DFT results

Calculations on RuCoNi (I4mm) with PBEsol yield a density of 10.66 g/cm³, a mean distance to the nearest neighbour of 2.478 Å, a lattice constant a of 2.552 Å and a mean distance from the Ru site to its 12 nearest neighbours of 2.536 Å.

Calculations on monoclinic ordered CuIn0.5Al0.5O2 (#10) with PBE+U yield a volume of 12.3 Å³ per atom.

Experimentally, CsCd4As3 (P4/mmm) has a volume of 27.29 Å³/atom (200 K, diffraction). Calculations on tetragonal CsCd4As3 (#123) with r2SCAN yield a volume of 28.1 Å³ per atom.

With EAM (force field), we obtain for tetragonal CoPtPd2Ni4 (#99) a bulk modulus of 188 GPa.

With PBE+U, we obtain for monoclinic Ca8VGe2O14 (#5) a formation energy of -3.00 eV per atom.

With PBE0@PBE, we obtain for tetragonal ordered Ba0.5Sr0.5HfO3 (#123) a computed smallest direct gap of 6.408 eV.

With PBEsol, we obtain for cubic ordered Ba0.5Sr0.5TiO3 (#225) (-1.5% uniaxial strain along [111]) a lattice constant a of 7.864 Å, a density of 5.691 g/cm³, a mean distance to the nearest neighbour of 2.126 Å, a shortest distance from Sr to its first shell of neighbours of 2.763 Å, a longest distance from Sr to its first shell of neighbours of 2.798 Å and a mean transverse strain of 0.356 %.

With PBE, we obtain for tetragonal VNbO4 (#109) (spins ferromagnetic) (remark: doubtful: it includes the strain energy of another functional's geometry) a formation energy of -2.48 eV per atom.

Calculations on a two-dimensional (2D) nanosheet of ordered W0.5Mo0.5S2 with PBEsol yield a formation energy of -0.76 eV per atom.

Calculations on defect chalcopyrite ZnGa2Se4 (+1% biaxial strain in the (001) plane) with LDA yield a hole mass (harmonic mean over directions) of 0.262 m_e, an energy relative to the unstrained cell of 0.946 meV/atom and a mean in-plane stress, positive in tension of 0.647 GPa.

Calculations on ilmenite-type MgSnO3 (R-3) with PBEsol (remark: without LO-TO splitting) yield a highest zone-center phonon of 616 cm⁻¹.

With PBEsol, we obtain for NiAs-type CrTe (-1.2% biaxial strain in the (11-20) plane) a strain normal to the (11-20) plane of 0.513 %.